{"formula": "wurtzite gallium(III) phosphide", "sg": "#186", "case": "+4.5% biaxial strain parallel to (11-20)", "observed": "unstrained GaP (F-43m): highest zone-centre phonon 364.8 cm⁻¹ (far-infrared ellipsometry)", "xc": "DFT-PBEsol", "remark": "without LO-TO splitting", "top optical phonon [cm-1]": 338}
{"formula": "CrFe2CoNi8", "sg": "P4/mmm", "xc": "MEAM (force field)", "remark": "without LO-TO splitting", "top optical phonon [cm-1]": 300}
{"formula": "R8 silicon", "observed": "Si (Fd-3m): highest zone-centre phonon 521 cm⁻¹ (at room temperature, by Raman spectroscopy)", "xc": "spline MEAM (force field)", "remark": "doubtful: this method may have relaxed the cell to another structure than the given one; without LO-TO splitting", "top optical phonon [cm-1]": 584}
{"formula": "Cd3B2Sn3C2", "sg": "#187", "xc": "PET-OMAD-S (machine-learned potential)", "remark": "without LO-TO splitting", "top optical phonon [cm-1]": 555}
{"formula": "LaRu2Cd2B", "sg": "#123", "xc": "DFT-PBEsol", "remark": "without LO-TO splitting", "top optical phonon [cm-1]": 452}
{"formula": "CsAgF2", "sg": "#123", "xc": "DFT-PBEsol", "remark": "without LO-TO splitting", "top optical phonon [cm-1]": 289}
{"formula": "zinc germanium nitride", "sg": "#160", "case": "using the ZnSiN2 cell parameters", "observed": "unstrained ZnGeN2 (Pna21): highest zone-centre phonon 785.9 cm⁻¹ (single crystal, polarized micro-Raman)", "xc": "PET-OMat-S+D3(BJ) (machine-learned potential)", "remark": "without LO-TO splitting", "top optical phonon [cm-1]": 842}
{"formula": "indium monoselenide", "case": "two-dimensional (2D) nanosheet, biaxially strained in plane by +1%", "xc": "PET-MAD-S 1.6 (machine-learned potential)", "remark": "without LO-TO splitting", "top optical phonon [cm-1]": 226}